{"compound": "trigonal Cd1 Mg1 S1 Se1", "space_group": "P3m1, No. 156", "system": "+3.6% uniaxial strain along [11-20], other dimensions held", "method": "PBE0@PBE", "calculated smallest direct gap [eV]": 3.181}
{"compound": "alpha-lithium antimonide", "method": "DFT (LDA)", "volume [Å³ per atom]": 18.4, "lab value": "volume = 19.88 Å³/atom (diffraction)"}
{"compound": "Zr2WMoS8", "space_group": "Pm", "system": "+1% biaxial strain in the (001) plane", "method": "GFN1-xTB (tight binding)", "remark": "doubtful: it relaxed to a cell whose proportions differ from the given one's by over 8%", "volume [Å³ per atom]": 19.4}
{"compound": "ilmenite-type potassium metaantimonate", "method": "PET-OMAD-S (machine-learned potential)", "volume [Å³ per atom]": 15.5, "lab value": "volume = 15.11 Å³/atom (diffraction)"}
{"compound": "monoclinic Au1 O4 V1", "space_group": "C2/c, No. 15", "method": "PBE+U", "largest spin moment on one atom [μB]": 0.000}
{"compound": "trigonal Hf1 N3 Ti1 Zr1", "space_group": "P3m1, No. 156", "system": "+2% uniaxial strain along [0001]", "method": "DFT (PBEsol)", "lattice constant a [Å]": 3.119, "lattice constant c [Å]": 7.789, "density [g/cm³]": 9.100, "mean distance to the nearest neighbour [Å]": 2.196, "shortest distance from Zr to its first shell of neighbours [Å]": 2.259, "longest distance from Zr to its first shell of neighbours [Å]": 2.290}
{"compound": "CrSb", "space_group": "P63/mmc", "system": "on the lattice of TiSb", "method": "PET-OMat-S (machine-learned potential)", "lowest optical phonon at the zone centre (negative if imaginary) [cm⁻¹]": 112.4}
{"compound": "tetragonal Fe1 Mn1 Pd6", "space_group": "P4/mmm, No. 123", "method": "MACE-MPA-0 (machine-learned potential)", "volume [Å³ per atom]": 15.1}
{"compound": "monoclinic Co1 Ge2 Pd1", "space_group": "P2_1, No. 4", "system": "-3% biaxial strain in the (001) plane, other dimensions held", "method": "DFT (PBE)", "density of states within about 0.2 eV of the Fermi level [states/eV per atom]": 0.510}
{"compound": "trigonal ordered Zr0.5Ti0.5S2", "space_group": "P-3m1, No. 164", "system": "-1.2% biaxial strain in the (0001) plane", "method": "DFT (LDA)", "energy relative to the unstrained cell [meV/atom]": 3.030, "mean in-plane stress, positive in tension [GPa]": -2.232}
{"compound": "monoclinic ordered W0.125Mo0.875N", "space_group": "P2/m, No. 10", "method": "DFT (PBE)", "density of states within about 0.4 eV of the Fermi level [states/eV per atom]": 0.480}
{"compound": "LiIO3", "space_group": "P63", "system": "+2% biaxial strain in the (0001) plane", "method": "MACE-MPA-0+D3(BJ) (machine-learned potential)", "energy relative to the unstrained cell [meV/atom]": 3.890, "mean in-plane stress, positive in tension [GPa]": 2.318}